Measurements on Pt (Fm-3m) find a volume of 15.08 Å³/atom (diffraction). When Pt is calculated with r²SCAN, the volume is 15.3 Å³ per atom.
We ran LDA on Cd2MgS5Sn2 (space group #44) and found that its volume is 20.5 Å³ per atom.
We ran RPBE on O6Pb2SbSc (space group #38) and found that its electron effective mass is 0.51 electron masses.
We ran EAM (force field) on Co5Fe2 (space group #139) ((001) biaxial strain, ε = -0.5%) and found that its energy relative to the unstrained cell is 0.198 meV/atom and its mean in-plane stress, positive in tension is -0.524 GPa.